First-principles data

Crystal; Space group; Theory; Mean atomic volume [Å^3/atom]; experiment
bismuth indate; R3c; r2SCAN+D3(BJ); 14; BiInO3 (Pna21): volume 13.99 Å³/atom (diffraction)